DFT results

At the BLYP level, Sn2ZnK2Se6 in P4/ncc, #130 (remark: it relaxed far from the starting structure) shows a V/N of 35.9 Å^3/atom. In the lab, Sn2ZnK2Se6 (P4/ncc) shows a volume of 29.55 Å³/atom (293 K, diffraction).

According to BEEF-vdW, fcc Ca has a longitudinal acoustic velocity (vL) of 4.23 km s⁻¹, a vT of 2.33 km s⁻¹ and a Debye temperature θD of 213 K. Experimentally, it has a longitudinal speed of sound of 4180 m/s (fcc (A1), 348 K), a transverse speed of sound of 2210 m/s (α (Cu type, fcc)) and a Debye temperature of 230 K (compiled low-temperature limit).

At the HSE06+D3 level, Sn2Ga2S5 in Pna21, #33 shows a formation energy of -0.70 eV/atom.

According to PET-MAD (a learned potential that was trained on r2SCAN), at its own relaxed structure and not DFT's, OsO2 in P42/mnm has a formation energy of -1.06 eV/atom. Experimentally, it has a formation enthalpy of -70.4 kcal/mol (298 K).